## B-vanadium pentoxide (C2/c)
r2SCAN+U results
E_f: -2.25 eV per atom
experiment: V2O5 (Pmmn): formation enthalpy -1551 kJ/mol (powder, 298 K, standard enthalpy quoted from the CRC Handbook)

## rhombohedral KYPt4 (R-3m)
r2SCAN meta-GGA results
surface energy of the most stable facet and termination: 0.41 J m-2
work function ϕ of the energetically favoured termination of the easiest-to-form crystal face: 1.53 eV

## trigonal BaPbIn2Ge8N14 (P3)
r2SCAN meta-GGA results
E_f: -0.20 eV per atom

## tetragonal potassium tetraperoxotantalate (K3Ta(O2)4) (I-42m)
HSE06 hybrid DFT results
computed energy band gap: 5.47 eV

## CsPaAs2 (R-3m)
r2SCAN+rVV10 results
bulk elastic modulus: 44 GPa

## UZnAsN (R-3m)
HSE06 hybrid DFT results
computed E_g^dir: 0.76 eV

## monoclinic Li3Ag5Cd8In8S24 (P2)
r2SCAN meta-GGA results
modulus of rigidity (G): 16 GPa
E: 43 GPa

## (111) cubic Ni3Ga3Ge4 surface (Im-3m), without spin polarization
r2SCAN meta-GGA results
work function Φ: 4.46 eV

## monoclinic YIrO4 (P21/c)
r2SCAN+rVV10 results
largest atomic magnetic moment: 0.70 μ_B
saturation magnetic polarisation J_s: 0.00 T
energy by which FM order is favored over the best competing order: -45 meV per magnetic atom

## monoclinic Cs20IrAs3S16F8 (Cm)
r2SCAN meta-GGA results
volume: 36.5 Å^3/atom

## (102) tetragonal ZnGaAlGeP4 surface (I-4)
r2SCAN+rVV10 results
surface formation energy: 1.08 J m-2

## tetragonal RbSc3Ru2Sn (I4/mmm)
r2SCAN meta-GGA results
modulus of rigidity (G): 22 GPa
E: 55 GPa

## KFeAs2O7 (P21/c)
r2SCAN+U results
magnetization M: 0.00 μB/atom

## monoclinic Cu2CdSiS4 (P21/m)
r2SCAN+rVV10 results
modulus of rigidity (G): 20 GPa
E: 54 GPa

## orthorhombic Cr7Nb5O24 (Cmm2)
r2SCAN meta-GGA results
mass density: 5.27 g cm⁻³
ΔE vs. competing phases: 16 meV per atom
cohesive energy E_c: 6.08 eV per atom
density of states at the Fermi level: 0.14 per eV per atom

## tetragonal ZnAl2SnP4 (I-4)
HSE06 hybrid DFT results
computed E_g^dir: 2.18 eV